Computed values

QSGW with the vertex gives gamma-GaSe (R3m, #160) an E_g (QSGW with vertex corrections) of 2.21 eV and a smallest direct gap in vertex-corrected quasiparticle self-consistent GW of 2.27 eV. In the lab, it shows a band gap of 2.0 eV. QSGW with the vertex gives ZnInGaO4 (R3m, #160) an E_g (QSGW with vertex corrections) of 4.34 eV and a smallest direct gap in vertex-corrected quasiparticle self-consistent GW of 4.34 eV. Experimentally, ZnInGaO4 (R-3m) has a band gap of 3.5 eV (single crystal). Experimentally, ZnInGaO4 (phase not stated) has a band gap of 3.4 eV. QSGW with the vertex predicts that Zr2ON2 (C2/m, #12) has an E_g (QSGW with vertex corrections) of 3.30 eV and a smallest direct gap in vertex-corrected quasiparticle self-consistent GW of 3.57 eV. QSGW with the vertex predicts that ordered Hg0.5Cd0.5Te (P-4m2, #115) has an E_g (QSGW with vertex corrections) of 0.91 eV and a smallest direct gap in vertex-corrected quasiparticle self-consistent GW of 0.91 eV. QSGW with the vertex gives Cd3ZnS4 (P-43m) an E_g (QSGW with vertex corrections) of 2.84 eV and a smallest direct gap in vertex-corrected quasiparticle self-consistent GW of 2.84 eV. QSGW with the vertex predicts that Si-I has an E_g (QSGW with vertex corrections) of 1.31 eV and a smallest direct gap in vertex-corrected quasiparticle self-consistent GW of 3.40 eV. Experimentally, it has a band gap of 1.11 eV (diamond, 298 K) and a smallest direct gap of 3.4 eV (300 K). QSGW with the vertex gives cubic AlAs an E_g (QSGW with vertex corrections) of 2.54 eV and a smallest direct gap in vertex-corrected quasiparticle self-consistent GW of 3.21 eV. In the lab, it shows a band gap of 2.1 eV (zinc blende, photoresponse of surface barrier contact) and a smallest direct gap of 3.02 eV (at room temperature). QSGW with the vertex predicts that CuHg2GaTe4 (I-42m, #121) has an E_g (QSGW with vertex corrections) of 0.63 eV and a smallest direct gap in vertex-corrected quasiparticle self-consistent GW of 0.63 eV.